Simulation summary

At the r2SCAN level, Al4Hf9C6 (space group C2/m) shows a cell volume per atom of 14.7 Å³/atom.
According to r2SCAN+U, wolframite-type MoMgO4 has a cell volume per atom of 10.9 Å³/atom. Experiment gives MoMgO4 (C2/m) a volume of 13.23 Å³/atom (293 K, diffraction).
At the PBEsol level, Fe3Hf2Si (space group P63/mmc) shows a cell volume per atom of 13.6 Å³/atom.
At the r2SCAN level, AlPrBaO4 (space group P212121) shows a cell volume per atom of 14.7 Å³/atom.
According to r2SCAN+rVV10, Ba6Ti4O15 (space group Pm) has a cell volume per atom of 14.3 Å³/atom.
At the HSE06 level, Cs3Ga2N2H5F8 (space group P1) shows a cell volume per atom of 16.9 Å³/atom.
According to HSE06, Al2SrBaSi2N6 (space group Pmc21) has a cell volume per atom of 12.4 Å³/atom.
According to r2SCAN, MoPo2O7 (space group P21/c) has a cell volume per atom of 14.6 Å³/atom.
At the r2SCANh level, Ta2La9PoO21 (space group P1) shows a cell volume per atom of 15.3 Å³/atom.
According to r2SCAN, ReHfN3 (space group Cmcm) has a cell volume per atom of 10.4 Å³/atom.
According to BEEF-vdW, ErZrNi (space group Pnma) has a cell volume per atom of 21.0 Å³/atom.
At the HSE06 level, BaSrO2 (space group P4/mmm) shows a cell volume per atom of 19.3 Å³/atom.
At the r2SCAN+U level, V3CoMg4P16O48 (space group P1) shows a cell volume per atom of 12.0 Å³/atom.
At the r2SCAN level, Zr3Mo2N6 (space group P-6m2) shows a cell volume per atom of 11.0 Å³/atom.
At the r2SCAN+rVV10 level, Cu8Bi4O4S7 (space group P2/m) shows a cell volume per atom of 16.0 Å³/atom.
At the r2SCAN level, GaScTe3 (space group Cmc21) shows a cell volume per atom of 32.4 Å³/atom.
At the r2SCAN level, NbHfC2 (space group P63/mmc) shows a cell volume per atom of 11.8 Å³/atom.
According to r2SCAN, Nb8Ba5KRbO26 (space group P4/mmm) has a cell volume per atom of 15.7 Å³/atom.
At the r2SCAN level, Ta8Na3N12 (space group C2/m) shows a cell volume per atom of 11.4 Å³/atom.
At the r2SCAN level, TiMgN2 (space group Pnma) shows a cell volume per atom of 11.4 Å³/atom.
At the r2SCAN+U level, Cu3Ge2Nb2O12 (space group P1) shows a cell volume per atom of 11.1 Å³/atom.
At the r2SCAN level, Ir15PtLa16O48 (space group P-1) shows a cell volume per atom of 12.8 Å³/atom.
At the r2SCAN level, Sc4C2SbHF (space group P63mc) shows a cell volume per atom of 14.3 Å³/atom.
According to r2SCAN, rorisite (CaClF) (space group P4/nmm) has a cell volume per atom of 17.1 Å³/atom. Experimentally, CaClF (P4/nmm) has a volume of 17.23 Å³/atom (diffraction).
At the r2SCAN+rVV10 level, Cs2TlBiSe3 (space group P213) shows a cell volume per atom of 36.8 Å³/atom.
According to r2SCAN, TiBaN2 (space group P4/nmm) has a cell volume per atom of 16.0 Å³/atom.
At the r2SCAN level, CoTc2V2Ti (space group Pmma) shows a cell volume per atom of 13.5 Å³/atom.
At the HSEsol level, InAgSeS (space group I212121) shows a cell volume per atom of 25.4 Å³/atom.
According to r2SCAN+D4, LiH2AsO4 (space group C2/c) has a cell volume per atom of 8.3 Å³/atom. In experiments on LiH2AsO4 (Pna21), the volume is 11.31 Å³/atom (diffraction).
At the HSE06 level, Al16Ga8In7SbO48 (space group P2) shows a cell volume per atom of 11.7 Å³/atom.
At the r2SCAN level, Pt2Co (space group P-3m1) shows a cell volume per atom of 14.2 Å³/atom.
According to r2SCAN, CoZr3CsP2Se2 (space group P3m1) (spin polarisation off) has a cell volume per atom of 21.2 Å³/atom.